Computed values

revTPSS gives O<sub>6</sub>Si<sub>2</sub>Sn (C2) a conduction-band effective mass of 0.58 mₑ.
PBEsol gives InO<sub>7</sub>Si<sub>2</sub>Y (C2) a calculated bandgap energy of 3.40 eV.
LDA predicts that ordered PbS<sub>0.125</sub>Se<sub>0.875</sub> (Pmmm) (remark: without LO-TO splitting) has a highest phonon wavenumber at q = 0 (without LO–TO splitting) of 186 1/cm.
PET-MAD-S 1.6 (machine-learned potential) predicts that γ-Ge3N4 (Fd-3m) has a volume per atom of 9.9 A^3/atom.
As measured, GaSb (P63mc) has a band gap of 0.84 eV (nanostructure, monochromated valence EELS onset). PBE+D4 gives wurtzite gallium antimonide (P6<sub>3</sub>mc) (remark: doubtful: so small a gap may close between the k-points) a calculated bandgap energy of 0.05 eV.
revPBE predicts that Ni2In-type magnesium stannide (P6<sub>3</sub>/mmc) (remark: doubtful) has an average DOS within approximately ±0.2 eV of the Fermi level of 0.346 states/eV per atom.
GFN1-xTB (tight binding) gives Pb4ZnSe5 (I4/mmm) a bulk modulus K of 76 GPa.
r2SCAN predicts that S<sub>6</sub>TaTe<sub>2</sub>W<sub>3</sub> (P3m1) (+0.75% uniaxial strain parallel to [1-100]) (remark: doubtful) has an average DOS within approximately ±0.4 eV of the Fermi level of 0.225 states/eV per atom.
PBEsol predicts that MgPbSSe (P4/mmm) has a volume per atom of 23.5 A^3/atom.
PBE predicts that MgO<sub>3</sub>Zn<sub>2</sub> (P6<sub>3</sub>mc) (+3% isotropic strain within the (10-10) plane) has a hole conductivity effective mass (directional harmonic mean) of 0.917 mₑ, an energy difference ΔE with respect to the unstrained lattice of 12.01 meV/atom and a half-trace of the in-plane stress tensor (compression negative) of 5.314 GPa.
PBEsol predicts that Co<sub>2</sub>Pd (C2/c) has a density ρ of 10.40 g cm⁻³, an avg. NN distance r<sub>NN</sub> of 2.487 Å, an a of 4.473 Å, a b of 7.682 Å, a cell length c of 4.428 Å and a β (conventional cell) of 109.8 degrees.
r2SCAN predicts that Cr<sub>2</sub>Hf (P6<sub>3</sub>/mmc) has an average DOS within approximately ±0.4 eV of the Fermi level of 0.747 states/eV per atom.
When ZnGeAs2 (I-42d) is measured, a = 5.672, c = 11.153 Å (chalcopyrite, 298 K) and the density is 5.32 g/cm³ (chalcopyrite). PBE predicts that chalcopyrite zinc germanium arsenide has an a of 5.750 Å, a cell length c of 11.37 Å, a density ρ of 5.089 g cm⁻³, an avg. NN distance r<sub>NN</sub> of 2.480 Å and a shortest Zn nearest-neighbor distance of 2.479 Å.
PBEsol predicts that Al<sub>2</sub>Co<sub>3</sub>Ru<sub>3</sub> (P-6m2) has a net magnetic moment μ of 0.53 μ_B/atom.
PBEsol gives Co6IrNi (P-6m2) an average DOS within approximately ±0.2 eV of the Fermi level of 0.985 states/eV per atom, a spin polarization near the Fermi level of -17.33 % and a maximum local spin moment of 1.577 Bohr magnetons.
PBE+D3(BJ) gives InSbSe<sub>2</sub>Te (R3m) an isotropic shear modulus μ (Hill approximation) of 13.84 GPa, a polycrystalline Young's modulus (Hill) of 36.85 GPa, a C11 of 74.25 GPa, a C12 of 34.44 GPa, a C13 of 23.40 GPa and a C33 of 39.21 GPa.